First-principles data

Task: estimate the LAK result for Ca₂TiSiO₆ (#123) (+1% [110] uniaxial strain, lateral dimensions fixed) (remark: doubtful).
Answer: mean electron mass 0.64 m_e

Task: estimate the GGA-PBEsol result for Hf₂N₂O (#11).
Answer: energy relative to the C2/c structure 14.98 meV/atom

Q: What does MACE-MPA-0 (machine-learned potential) give for Ba₂AlNbO₆ (#225)?
A: The energy of formation is -3.0 eV/atom.

Task: estimate the LDA result for Al4P2AsSb (Pmm2).
Answer: volume 22 Å³/atom

Task: estimate the LDA result for ScInN2 (R-3m) (-1.2% biaxial strain in the (0001) plane).
Answer: lowest optical phonon at the zone centre (negative if imaginary) 148.3 cm⁻¹

Q: What does HSE06@PBE give for NaLiSbNbS6 (R3) (+4.5% uniaxial strain along [0001])?
A: The computed band gap is 1.3 eV.

Task: estimate the GLLB-SC result for an isolated sheet of ordered W₀.₅Mo₀.₅S₁.₅Se₀.₅ (uniaxially strained in-plane by +0.8%, normal to a shortest lattice vector) (remark: doubtful).
Answer: hole mass (harmonic mean over directions) 2.295 m_e

Q: What does MACE-MPA-0 (machine-learned potential) give for HfTi₆C₂N₅ (#160)?
A: The volume is 10 Å³/atom.

Task: estimate the HSE06@PBE result for c-HfO₂.
Answer: computed band gap 5.6 eV
As measured, HfO2 (P21/c) has a band gap of 5.9 eV.

Q: What does r²SCAN give for LiAsSe₂ (#12)?
A: The energy of formation is -0.6 eV/atom.

Q: What does GGA-PBE give for LuFe₂Ga (#62)?
A: The energy of formation is -0.1 eV/atom.

Q: What does r²SCANh give for ordered ScTa₀.₅Nb₀.₅O₄ (#3) (-1.5% axial strain in the [001] direction)?
A: The computed smallest direct gap is 5.108 eV.

Q: What does SevenNet-0 (machine-learned potential) give for Sr2CrReO6 (Fm-3m) (+1.2% biaxial strain in the (110) plane)?
A: The energy relative to the unstrained cell is 1.687 meV/atom and the mean in-plane stress, positive in tension is 1.912 GPa.

Q: What does PBEsol+U give for tetragonal BaTiO₃ (remark: doubtful; without LO-TO splitting)?
A: The top optical phonon is 478 cm-1.
Measurements on it find a highest zone-centre phonon of 515 cm⁻¹ (single crystal, Raman).

Q: What does SevenNet-0 (machine-learned potential) give for ordered InP₀.₂₅As₀.₇₅ (#156)?
A: The volume is 29 Å³/atom.

Q: What does GGA-PBE give for GdV₂Ge₂ (#139)?
A: The volume is 18 Å³/atom.

Task: estimate the SevenNet-l3i5 (machine-learned potential) result for monoclinic ZrO₂ (#14).
Answer: energy relative to the fluorite structure -69.89 meV/atom

Q: What does r²SCAN+rVV10 give for Nb₄WCN₄ (#160)?
A: The density of states within about 0.2 eV of the Fermi level is 0.391 states/eV per atom.

Task: estimate the GGA-PBEsol result for SrCuPbO4 (I4mm).
Answer: volume 13 Å³/atom

Task: estimate the LDA result for Cs₂CdPbBr₆ (#123) (biaxial ε∥ = -1.5%, (100) plane).
Answer: volume 34 Å³/atom

Q: What does PET-MAD-S 1.6+D3(BJ) (machine-learned potential) give for InTe (P63/mmc) (-3.6% biaxial strain in the (0001) plane)?
A: The volume is 34 Å³/atom.
In the lab, unstrained InTe (Fm-3m) shows a volume of 29.22 Å³/atom (diffraction).

Q: What does LDA give for Al₂NP (#187) (at a pressure of 2 GPa)?
A: The computed band gap is 0.0 eV.

Task: estimate the GGA-PBEsol result for rock-salt SnP (+4.5% axial strain in the [001] direction).
Answer: density of states within about 0.2 eV of the Fermi level 0.339 states/eV per atom, mean Fermi velocity 12.88 10⁵ m/s, energy relative to the unstrained cell 18.25 meV/atom and uniaxial stress, positive in tension 5.946 GPa

Task: estimate the GGA-PBE result for nisbite (NiSb₂) (biaxial ε∥ = +1.2%, (001) plane).
Answer: lattice constant a 5.284 Å, lattice constant b 6.446 Å, lattice constant c 3.851 Å, density 7.652 g/cm³, mean distance to the nearest neighbour 2.580 Å and shortest distance from Ni to its first shell of neighbours 2.580 Å
When NiSb2 (Pnnm) is measured, a = 5.182, b = 6.317, c = 3.84 Å (diffraction, on the paper's own axes). When unstrained NiSb2 (nisbite, Pnnm) is measured, the density is 8 g/cm³ (calculated from X-ray cell).